Compound  Space group  Case  Theory  Calculated electronic band gap [eV]  experiment
N₆Zn  No. 14  biaxially strained by +1.5% in the (100) plane  HSE12s  5.06  -
V5Ni  P2/m  -  optB86b-vdW  0.00  -
MgO₃Zn₂  No. 119  -  PBEsol+D3  1.52  MgO3Zn2 (alloy, P63mc): band gap 3.99 eV (film, optical transmission)
AuCuHfZn  No. 216  -  HSEsol  0.00  -